BaTiH4 (R-3m) | PET-OMat-S (machine-learned potential) | volume 12.1 Å³/atom
SrTe2 (C2/c, No. 15) | r²SCAN | volume 37.0 Å³/atom
SiC2N4 (Pn-3m, No. 224) | MACE-MPA-0 (machine-learned potential) | volume 21.2 Å³/atom
CuNiZn2Si (P2/m, No. 10) | MACE-MPA-0 (machine-learned potential) | volume 13.9 Å³/atom
HfPdGa2 (Pnma, No. 62) | PBEsol | volume 16.1 Å³/atom
Li4BaBi2 (C2/m, No. 12) | PBEsol | volume 25.2 Å³/atom
Sr3In4Ga2 (C2/m, No. 12) | MACE-MPA-0 (machine-learned potential) | volume 29.3 Å³/atom
Ho2O3 (P-3m1, No. 164) | r²SCAN (remark: not the ground state; doubtful: the cell isn't fully relaxed) | volume 13.4 Å³/atom; vs measured: Ho2O3 (Ia-3): volume = 14.80 Å³/atom (diffraction)
Sr3Al2As4 (C2/m) | PET-OMat-S (machine-learned potential) | volume 27.4 Å³/atom
MgTe (R-3m, No. 166) | HSE06+D3 | volume 32.9 Å³/atom; vs measured: MgTe (P63mc): volume = 32.42 Å³/atom (diffraction)
Cu2AgInP2O8 (C2/m, No. 12) | HSE06 | volume 12.4 Å³/atom
ZrIrAs (P-62m, No. 189) | PET-MAD-S 1.6 (machine-learned potential) | volume 16.6 Å³/atom